DFT results

r2SCAN meta-GGA run on Cd5Cu in No. 47 finished: density of states within about 0.2 eV of the Fermi level = 0.276 states/eV per atom, Drude plasma energy (mean over directions) = 9.139 eV, resistivity times mean free path, ρλ (mean over directions) = 8.942 10⁻¹⁶ Ω m²
HSE12 run on La3Sb2Te in No. 164 finished: calculated band gap = 0.00 eV
r2SCAN+rVV10 run on LiMn3S4F2 in No. 164 finished: lowest optical phonon at the zone centre (negative if imaginary) = 31.45 cm⁻¹
r2SCAN meta-GGA run on Cu4Si in No. 121 finished: resistivity times mean free path, ρλ (along c) = 21.39 10⁻¹⁶ Ω m²
HISS run on WAl in No. 51, lattice fixed to that of WIr finished: density of states within about 0.2 eV of the Fermi level = 0.426 states/eV per atom, mean Fermi velocity = 6.085 10⁵ m/s
mBEEF run on Nb3Ru in No. 225 finished: volume = 16.3 Å³ per atom
MS-B86bl run on TiTaCo2Ge2 in No. 99, lattice fixed to that of TiTaV2Ge2 finished: magnetic moment = 0.54 μB per atom
r2SCAN meta-GGA run on Mn2N (dimanganese nitride) in No. 194, biaxially strained by +3.6% in the (0001) plane finished: calculated band gap = 0.00 eV
MS2 run on Ga2AlAsSe2S in Cm finished: volume = 24.2 Å³ per atom
GGA-PBEsol run on MgCdPt2In2 in P-4m2, -2% biaxial strain in the (001) plane finished: density of states within about 0.2 eV of the Fermi level = 0.406 states/eV per atom, mean in-plane stress, positive in tension = -2.109 GPa
r2SCAN meta-GGA run on NbCu2 in No. 139, lattice fixed to that of NbNi2 finished: density of states within about 0.2 eV of the Fermi level = 0.636 states/eV per atom, mean Fermi velocity = 3.835 10⁵ m/s
r2SCAN meta-GGA run on Fe3Se4 (triiron tetraselenide) in No. 227 (remark: not the ground state) finished: magnetic moment = 1.41 μB per atom; vs experiment: Fe3Se4 (C2/m): saturation moment per atom 0.09857 μB (experimental value quoted from Adachi 1961)
HSE06 hybrid DFT run on MgCd4O5 in No. 82 finished: formation energy = -1.34 eV per atom
SevenNet-l3i5 (machine-learned potential) run on inverse perovskite La3InO, +0.75% axial strain in the [110] direction (remark: without LO-TO splitting) finished: highest zone-center phonon = 263 cm⁻¹
HSE06 hybrid DFT run on FePt2Ni in No. 123, biaxially strained by -0.5% in the (001) plane finished: volume = 13.7 Å³ per atom
GGA-PBEsol run on Sr2CaTe3 in No. 164 finished: volume = 34.4 Å³ per atom
r2SCAN+D3(BJ)-ATM run on BaPt5 in No. 191 finished: formation energy = -0.56 eV per atom
r2SCAN meta-GGA run on La2ZnCd in No. 25 finished: formation energy = -0.33 eV per atom
GFN1-xTB (tight binding) run on Ga2Al3P2As3 in No. 160 finished: bulk modulus = 65 GPa
HSE06 hybrid DFT run on Fr6H2BrCl3 in No. 8 finished: formation energy = -1.34 eV per atom
mBJ run on MgLaNS in No. 160 finished: electron effective mass = 0.99 electron masses
rVV10 run on Ti2Mo2Se5Te3 in No. 156, biaxially strained by +2% in the (0001) plane finished: density of states within about 0.4 eV of the Fermi level = 0.412 states/eV per atom, energy relative to the unstrained cell = 7.164 meV/atom, mean in-plane stress, positive in tension = 2.491 GPa
r2SCAN meta-GGA run on MnGaSi in No. 139, biaxially strained by -2% in the (001) plane finished: density of states within about 0.2 eV of the Fermi level = 0.545 states/eV per atom, energy relative to the unstrained cell = 11.09 meV/atom, mean in-plane stress, positive in tension = -6.688 GPa
GGA-PBEsol run on BeSnSb2 in I-42d finished: bulk modulus = 52 GPa
HSE06 hybrid DFT run on Mg2HgZn2Se5 in No. 160, +2% axial strain in the [11-20] direction finished: lattice constant a = 4.157 Å, lattice constant c = 51.06 Å, density = 4.981 g/cm³, mean distance to the nearest neighbour = 2.530 Å, shortest distance from Se to its first shell of neighbours = 2.468 Å, longest distance from Se to its first shell of neighbours = 2.648 Å
rev-vdW-DF2 run on Ag2HgSnS3Te in No. 8 finished: calculated band gap = 0.00 eV
GGA-PBEsol run on In4Ga3P3As4 in No. 160, -1.5% axial strain in the [0001] direction finished: lowest optical phonon at the zone centre (negative if imaginary) = 28.98 cm⁻¹
HSE06 hybrid DFT run on Hf4Ta2Nb2SiGe3 in C2 finished: density of states within about 0.4 eV of the Fermi level = 0.356 states/eV per atom, energy of mixing from Hf2TaNbGe2 and Hf2TaNbSi2 in the Immm structure = -0.242 meV/atom
r2SCAN+rVV10 run on Mo2TiS3Se3 in No. 146, lattice fixed to that of Zr2TiS3Se3 (remark: without LO-TO splitting) finished: highest zone-center phonon = 293 cm⁻¹
GGA-PBEsol run on LaCuAl2Ga in No. 107, biaxially strained by +3% in the (001) plane finished: volume = 19.4 Å³ per atom
HSE06 hybrid DFT run on Pb3Ga2O6 in No. 139 finished: calculated band gap = 2.45 eV
HSE06 hybrid DFT run on Tl2SBr3Cl3 in No. 42 finished: highest zone-centre vibration of the computed cell = 328.1 cm⁻¹